PBE gives CrSi [P63/mmc] (spins alternating (0001) planes) a unit-cell parameter a of 4.145 Å, a unit-cell parameter c of 4.597 Å, a ρ of 3.889 g/cm3 and a mean distance to the closest neighbouring atom of 2.299 Å. Experimentally, CrSi (cubic, P213) has a density of 5.43 g/cm³ (theoretical density).
revPBE gives HfGeO4 [P-4m2, #115] (remark: doubtful: it includes the strain energy of another functional's geometry) a heat of formation of -2.13 eV per atom.
PET-OMat-S (machine-learned potential) gives MgW [Cmmm, #65] a volume per atom of 17.1 A^3/atom. In experiments on MgW (P2/c), the volume is 32.58 Å³/atom (diffraction).
PBEsol gives Ge2SeTe [P3m1] (-0.75% uniaxial strain along [11-20]) an energy difference ΔE with respect to the unstrained lattice of 0.345 meV per atom and an applied uniaxial stress (σ > 0 for tension) of -0.571 GPa.
PET-OMat-S (machine-learned potential) predicts that CoMnSb [I-4m2, #119] (remark: not the ground state) has a Debye temperature ΘD from the average sound velocity of 304.5 K.
PBEsol predicts that Rh3PtNi2Al6 [P4mm, #99] (-2.25% biaxial strain in the (001) plane, other dimensions held) has an electronic density of states near the Fermi level (within about 0.4 eV) of 0.360 states/eV per atom, an energy difference ΔE with respect to the unstrained lattice of 17.62 meV per atom and a mean biaxial stress (tension positive) of -10.19 GPa.
LDA predicts that CaSn2ZnSe4 [P4mm, #99] (at 2 GPa) has an electronic density of states near the Fermi level (within about 0.2 eV) of 0.220 states/eV per atom.
PBE gives Cs2MoNaF6 [Fm-3m] a heat of formation of -2.64 eV per atom.
MACE-MPA-0+D3(BJ) (machine-learned potential) predicts that alpha-LiIO3 (-2% biaxial strain in the (0001) plane) has an energy difference ΔE with respect to the unstrained lattice of 4.312 meV per atom and a mean biaxial stress (tension positive) of -2.745 GPa.
PBEsol gives HfZrTi2O8 [Pmm2, #25] (+1.2% uniaxial strain along [001]) (remark: without LO-TO splitting) a maximum zone-center phonon frequency (no LO-TO splitting) of 687 cm^-1.
PBE gives SrCaPBr [P4/mmm] a calculated bandgap of 0.00 eV.
PW91 predicts that NaNbO2 [P63/mmc, #194] has a heat of formation of -2.36 eV per atom.
PBE+U gives CsMnVF6 [Imma] a volume per atom of 17.6 A^3/atom.
PET-OMat-S+D3(BJ) (machine-learned potential) gives ZnHgI4 [P-4m2] a volume per atom of 37.8 A^3/atom.
PET-OMat-S (machine-learned potential) gives CuAl3 [R-3m, #166] (+1% biaxial strain in the (11-20) plane) an energy difference ΔE with respect to the unstrained lattice of 1.087 meV per atom and a mean biaxial stress (tension positive) of 1.240 GPa.
PBE+D3(BJ) gives TiMoSe2Te2 [P-6m2, #187] (on the lattice of WMoSe2Te2) an electronic density of states near the Fermi level (within about 0.2 eV) of 0.545 states/eV per atom.
PBE predicts that Cd [P6/mmm, #191] has an electronic density of states near the Fermi level (within about 0.2 eV) of 0.414 states/eV per atom.
SevenNet-l3i5 (machine-learned potential) predicts that GaB5N4P2 [Amm2, #38] (remark: doubtful: it includes the strain energy of another functional's geometry) has a heat of formation of -0.27 eV per atom.
HSEsol predicts that Cs2SnI6 [Fm-3m, #225] has a calculated smallest direct gap of 0.948 eV.
PBE gives Ru2Al3 [I4/mmm] (remark: doubtful) an electronic density of states near the Fermi level (within about 0.2 eV) of 0.281 states/eV per atom.
CHGNet 0.3.0 (machine-learned potential) predicts that ordered Si0.5Sn0.5 [F-43m, #216] has a Hill-averaged shear modulus GH of 12.79 GPa, a polycrystalline Young's modulus (Hill) of 36.36 GPa, an energy relative to the P3m1 phase of 1.97 meV per atom, a νH of 0.422, a calculated Vickers hardness (empirical relation) of 1.931 GPa and a polycrystalline longitudinal sound velocity of 4.641 km s⁻¹.
LDA gives MnFe2Ni3 [P4/mmm] (-0.8% biaxial strain in the (001) plane) a lattice strain perpendicular to the (001) planes of 0.795 %.
MACE-MPA-0+D3(BJ) (machine-learned potential) gives CsBaI3 [Pnma, #62] (-1.5% uniaxial strain along [001]) a volume per atom of 47.9 A^3/atom.
SevenNet-l3i5+D3(BJ) (machine-learned potential) predicts that Al4Te2SeS [P3m1, #156] has a bulk modulus B0 of 26 GPa.
BLYP gives NiSiC [F-43m, #216] a volume per atom of 11.6 A^3/atom.
PBE gives HfAg3 [Pm-3m] (on the lattice of HfRh3) a mean distance to the closest neighbouring atom of 2.795 Å and an average distance from the Ag site to its 12 nearest neighbors of 2.795 Å.
vdW-DF2 predicts that NaSbO3 [Pm-3m] has an electronic density of states near the Fermi level (within about 0.2 eV) of 0.205 states/eV per atom.
rev-vdW-DF2 predicts that H2CoO2 [P-3m1] (+1.6% biaxial strain in the (0001) plane, other dimensions held) has a spin polarization near the Fermi level of -99.91 %, a maximum site-projected spin moment of 2.615 μB, an energy difference ΔE with respect to the unstrained lattice of 2.336 meV per atom and a mean biaxial stress (tension positive) of 2.895 GPa.
HSE06@PBE predicts that cubic ZnS (+0.5% biaxial strain in the (111) plane) has a calculated smallest direct gap of 3.345 eV. Experimentally, unstrained ZnS (sphalerite, F-43m) has a band gap of 3.6 eV (at Γ).
LDA gives In2Ga2Se3Te [P3m1] a heat of formation of -0.45 eV per atom.
PET-MAD-S 1.6 (machine-learned potential) gives TiRuIrAl [P4mm] (-1.5% uniaxial strain along [001]) (remark: without LO-TO splitting) a maximum zone-center phonon frequency (no LO-TO splitting) of 433 cm^-1.
r²SCAN gives ordered Ba0.2Sr0.8 [R-3m, #166] an electronic density of states near the Fermi level (within about 0.2 eV) of 1.312 states/eV per atom.